trigonal Li<sub>2</sub>CeN<sub>2</sub> [P-3m1], (10-11) surface plane, film thickness 8.0 Å | HSE06 | IP: 3.81 eV
monoclinic SrCuMnSe<sub>3</sub> [P2<sub>1</sub>/m], neutral Mn antisite on the Cu site, 24-atom supercell | r2SCAN+rVV10 | DOS near E<sub>F</sub> (about ±0.4 eV): 0.408 states/eV per atom | spin polarization ratio near the Fermi energy: 91.82 % | cell spin magnetic moment: 22 μ_B | maximum local spin moment: 4.285 μ_B
Cu2O3 [Fdd2], (010) surface, 14.9 Å film | HSE06 | calculated E<sub>g</sub>^dir: 1.550 eV
trirutile magnesium ditantalate | MN12-SX | calculated widest band gap in the vicinity of the Fermi level: 4.608 eV | calculated energy gap between occupied and unoccupied states: 4.608 eV [lab value: band gap = 4.28 eV (absorption edge in optical transmission)]
NbCo2Te3 [P21/m], neutral Co vacancy (9-fold site), 24-atom cell | PBEsol+DMFT | largest paramagnetic-state d-shell local moment at long times: 0.938 μ_B | largest instantaneous d-electron local moment: 1.756 μ_B
Ag<sub>3</sub>Cu, (0001)-cut slab, with a thickness of about 9 Å | TM | calculated energy gap: 0.00 eV
orthorhombic PbO<sub>2</sub> (plumbic oxide) [Pnma] | SCAN | DOS near E<sub>F</sub> (about ±0.4 eV): 0.544 states/eV per atom
monoclinic Ag<sub>2</sub>Cu<sub>3</sub>F<sub>8</sub> [C2/m], (110) surface plane, film thickness 5.1 Å | PBEsol | electron affinity: 6.04 eV